Task: estimate the GGA-PBE result for tetragonal hafnium zinc silicide Hf$_{4}$ZnSi (space group I422, tetragonal) (uniaxially strained by -1% along [110]).
Answer: theoretical energy gap 0.00 eV

When unstrained ZnSiAs2 (chalcopyrite, I-42d) is measured, a = 5.606, c = 10.886 Å (298 K) and the density is 4.7 g/cm³.
Task: estimate the GGA-PBEsol result for chalcopyrite zinc silicon arsenide (space group I$\bar{4}$2d, tetragonal) (-1% (100) biaxial strain).
Answer: c 10.81 Å, calculated density 4.787 g/cm^3, avg. NN distance r$_{NN}$ 2.377 Å, minimum distance from Si to its nearest neighbors 2.359 Å and maximum first-shell bond length around silicon 2.362 Å

Experimentally, SnO2 (P42/mnm) has a volume of 11.97 Å³/atom (diffraction).
Q: What does r2SCAN meta-GGA give for rutile tin dioxide (space group P4$_{2}$/mnm, tetragonal)?
A: The V/N is 12.1 Å³ per atom.

When LaCrO3 (Pnma) is measured, the formation enthalpy is -1536 kJ/mol, or -3.184 eV/atom (298.15 K, from solid-state cell emf measured at 875-1175 K).
Task: estimate the r2SCAN+rVV10 result for orthorhombic lanthanum chromite (space group Pnma, orthorhombic) (in the ferromagnetic phase) (remark: doubtful: it includes the strain energy of another functional's geometry).
Answer: formation energy per atom -3.23 eV/atom

Q: What does GGA-PBEsol give for MgZnO2 (space group Cm) (-1.5% biaxial strain in the (001) plane)?
A: The static k value is 7.4.

Task: estimate the GGA-PBEsol result for SnGeTe2 (space group R-3m) (+2% uniaxial strain along [11-20]).
Answer: ΔE vs. the undeformed cell 2.262 meV/atom and tension-positive uniaxial stress 1.243 GPa

As measured, unstrained GaAs (zincblende, F-43m) has a band gap of 1.42 eV (300 K, spectroscopic ellipsometry).
Q: What does GGA-PBE give for gallium arsenide (uniaxially strained by -1% along [111]) (remark: doubtful: the gap is so narrow that the bands may be crossed or inverted)?
A: The theoretical minimum direct band gap is 0.137 eV.

Task: estimate the optB88-vdW result for trigonal hafnium ditelluride (space group P$\bar{3}$m1, trigonal) (uniaxially strained by -4.5% along [1$\bar{1}$00]).
Answer: V/N 30.9 Å³ per atom

Measurements on Ta (bcc, Im-3m) at ambient pressure find a = 3.303 Å (bulk). Measurements on Ta (cubic, Im-3m) at ambient pressure find a density of 16.6 g/cm³.
Task: estimate the GGA-PBE result for bcc tantalum (pressurized to 5 GPa).
Answer: lattice constant a 3.289 Å, calculated density 16.90 g/cm^3, avg. NN distance r$_{NN}$ 2.848 Å, minimum distance from Ta to its nearest neighbors 2.848 Å, maximum first-shell bond length around tantalum 2.848 Å and ΔV/V -2.425 %

Task: estimate the WC result for orthorhombic sodium niobate (space group Amm2, orthorhombic) (ε = -3% along [010], all other strain components zero).
Answer: electron effective mass m* 0.45 m_e

Q: What does GGA-PBE give for a two-dimensional (2D) nanosheet of LaYGeI$_{2}$ (strained +1.5% along both in-plane axes)?
A: The theoretical minimum direct band gap is 0.610 eV.

Task: estimate the GGA-PBE result for monoclinic tantalum vanadium oxide TaVO$_{5}$ (space group Pm, monoclinic) (pressurized to 15 GPa) (remark: doubtful).
Answer: theoretical minimum direct band gap 1.388 eV

Task: estimate the GFN1-xTB (tight binding) result for rhombohedral Si$_{2}$GeSn (space group R3m, rhombohedral) (uniaxially strained by +2.4% along [1$\bar{1}$00]).
Answer: ΔE vs. the undeformed cell 3.463 meV/atom and tension-positive uniaxial stress 1.808 GPa

Task: estimate the RPBE result for hexagonal zirconium molybdenum nitride ZrMoN$_{2}$ (space group P$\bar{6}$m2, hexagonal).
Answer: D(E) averaged from about 0.2 eV below to about 0.2 eV above E$_{F}$ 0.507 states/eV per atom and Fermi-surface average of v$_{F}$ 2.434 10⁵ m/s

Task: estimate the GGA-PBEsol result for hexagonal NdAuCd intermetallic (space group P6$_{3}$/mmc, hexagonal).
Answer: V/N 22.5 Å³ per atom

Task: estimate the optB88-vdW result for orthorhombic calcium iridate (space group Cmcm, orthorhombic).
Answer: D(E) averaged from about 0.2 eV below to about 0.2 eV above E$_{F}$ 0.634 states/eV per atom, degree of spin polarisation around E$_{F}$ -7.15 % and maximum atom-resolved spin moment 0.245 μB

Measurements on Ag (Fm-3m) find a volume of 17.05 Å³/atom (293 K, diffraction).
Q: What does GFN1-xTB (tight binding) give for Ag (space group Fm-3m)?
A: The V/N is 18.9 Å³ per atom.

Task: estimate the GGA-PBEsol result for monoclinic cadmium metastannate (space group C2/m, monoclinic) (+2% (010) biaxial strain).
Answer: ΔE vs. the undeformed cell 6.321 meV/atom and ⟨σ$_{∥}$⟩ (tension positive) 3.849 GPa

Task: estimate the PET-OMat-S+D3(BJ) (machine-learned potential) result for rhombohedral zinc zirconium iodide ZnZrI$_{6}$ (space group R3, rhombohedral) (shear strain of +3% between the [11$\bar{2}$0] and [1$\bar{1}$00] directions).
Answer: ΔE vs. the undeformed cell 0.720 meV/atom and τ 0.212 GPa

Task: estimate the GW (G0W0 from PBEsol) result for orthorhombic indium gallium phosphide In$_{2}$GaP$_{3}$ (space group Imm2, orthorhombic) (uniaxially strained by +0.75% along [100]).
Answer: theoretical energy gap 1.67 eV

Q: What does DFT-LDA give for tetragonal Ag$_{6}$InSn intermetallic (space group P4/mmm, tetragonal) (+1% (001) biaxial strain)?
A: The V/N is 17.4 Å³ per atom.

Task: estimate the GGA-PBEsol result for trigonal Mg$_{6}$S$_{4}$TeSe (space group P3, trigonal) (-2.4% (0001) biaxial strain).
Answer: V/N 24.0 Å³ per atom

Task: estimate the GGA-PBE result for hexagonal MgZnNF (space group P$\bar{6}$m2, hexagonal) (remark: without LO-TO splitting).
Answer: top zone-centre optical mode 412 1/cm

Q: What does GGA-PBE give for InSc3O6 (space group R3)?
A: The V/N is 12.3 Å³ per atom.

Task: estimate the EAM (force field) result for FeCo6Pt (space group P4/mmm).
Answer: lowest optical-branch frequency at the BZ center (negative for an imaginary mode) 113.5 1/cm

Q: What does GGA-PBE give for orthorhombic rubidium yttrium copper sulfide RbY$_{2}$CuS$_{4}$ (space group Cmcm, orthorhombic)?
A: The electron effective mass m* is 0.71 m_e.

In experiments on unstrained SiC (F-43m), the band gap is 2.3 eV.
Task: estimate the GW (G0W0 from PBE) result for 3C-SiC (space group F-43m) (-1.5% biaxial strain in the (111) plane).
Answer: theoretical energy gap 2.14 eV

Q: What does GGA-PBE give for monoclinic manganese platinum oxide MnPt$_{3}$O$_{8}$ (space group C2/m, monoclinic) (+0.75% (001) biaxial strain)?
A: The V/N is 10.7 Å³ per atom.

Q: What does r2SCAN+D3(BJ) give for bismuthinite (Bi2S3) (space group Pnma) (+1.2% biaxial strain in the (001) plane)?
A: The ΔE vs. the undeformed cell is 1.516 meV/atom and the ⟨σ$_{∥}$⟩ (tension positive) is 0.833 GPa.

Task: estimate the MACE-MPA-0 (machine-learned potential) result for rhombohedral Fe$_{3}$Rh intermetallic (space group R$\bar{3}$m, rhombohedral) (remark: without LO-TO splitting).
Answer: top zone-centre optical mode 279 1/cm

Q: What does GGA-PBE give for monoclinic cadmium gallate (space group Cc, monoclinic)?
A: The electron effective mass m* is 0.19 m_e.

Task: estimate the DFT-LDA result for monoclinic Cd$_{6}$Se$_{5}$Te (space group Cm, monoclinic).
Answer: theoretical minimum direct band gap 0.255 eV